When tetragonal Ca2 Ga1 N4 P1 in I-4, #82 is calculated with r²SCAN, the volume is 12.4 Å³/atom.

When trigonal O1 Sc6 in P-31m, #162 is calculated with r²SCAN+rVV10, the volume is 20.7 Å³/atom.

We ran r²SCAN on triclinic O48 Ru15 Y16 Zr1 in P-1, #2 and found that its volume is 11.5 Å³/atom.

When monoclinic Cd2 Cs2 O3 in P2₁/c, #14 is calculated with r²SCAN, the volume is 20.7 Å³/atom.

When tetragonal Ag1 Al1 Au5 in P4/mmm, #123 is calculated with r²SCAN, the volume is 17.9 Å³/atom.

When ZnAlSbTe in Pmn21 is calculated with r²SCAN+rVV10, the volume is 28.7 Å³/atom.

We ran r²SCAN+rVV10 on triclinic As24 Cd15 Ni1 P8 Sn16 in P1, #1 and found that its volume is 26.9 Å³/atom.

When ZnInAlO4 in Cmcm is calculated with PBE0, the volume is 11.5 Å³/atom.

In the lab, Cu2 Ge2 Tm1 (I4/mmm) shows a volume of 16.46 Å³/atom (diffraction). We ran r²SCAN on tetragonal Cu2 Ge2 Tm1 in I4/mmm, #139 and found that its volume is 16.3 Å³/atom.

When monoclinic La24 O60 Th1 Ti11 in Pm, #6 is calculated with r²SCAN, the volume is 15.7 Å³/atom.

We ran r²SCAN on rhombohedral O6 Rh1 Sc3 in R-3, #148 and found that its volume is 11.6 Å³/atom.

When KNb3O8 (Cmcm) is measured, the volume is 14.91 Å³/atom (diffraction). When KNb3O8 in Cmcm is calculated with r²SCAN, the volume is 15.1 Å³/atom.

When triclinic S24 Sc23 Se24 W1 in P1, #1 is calculated with r²SCAN, the volume is 21.2 Å³/atom.

We ran r²SCAN+rVV10 on tetragonal Ag3 Se4 Si1 in I-42m, #121 and found that its volume is 24.6 Å³/atom.

When Ti2ON2 in Cmc21 is calculated with r²SCAN+rVV10, the volume is 16.2 Å³/atom.

We ran HSEsol on tetragonal Sb16 Si7 V1 Zn8 in I-4, #82 (ISPIN = 1) and found that its volume is 26.8 Å³/atom.

Experimentally, Al1 F5 Sr1 (P21/c) has a volume of 12.76 Å³/atom (295 K, diffraction). When monoclinic Al1 F5 Sr1 in P2₁/c, #14 is calculated with r²SCAN, the volume is 12.6 Å³/atom.

Experiment gives YbVO3 (Pnma) a volume of 10.99 Å³/atom (diffraction). We ran r²SCAN on perovskite YbVO₃ and found that its volume is 10.9 Å³/atom.

We ran r²SCAN+rVV10 on tetragonal Cd2 Cu1 Ga1 Te4 in I-42m, #121 and found that its volume is 30.6 Å³/atom.

We ran r²SCAN on tetragonal B2 Ir5 Mg2 Zn1 in P4/mbm, #127 and found that its volume is 12.9 Å³/atom.

In experiments on RuTe2 (Pnnm), the volume is 22.66 Å³/atom (diffraction). When marcasite-type RuTe2 in Pnnm (no spin) is calculated with r²SCAN, the volume is 23.1 Å³/atom.

Experimentally, CaAl4O7 (C2/c) has a volume of 12.43 Å³/atom (diffraction). We ran HSE06 on CaAl4O7 in C2/c and found that its volume is 12.4 Å³/atom.

We ran r²SCAN+rVV10 on Mg2Cd3Se5 in Cmc21 and found that its volume is 27.4 Å³/atom.

We ran r²SCAN on monoclinic Cd30 Hg6 O36 P1 in Cm, #8 (ISPIN = 1) and found that its volume is 13.8 Å³/atom.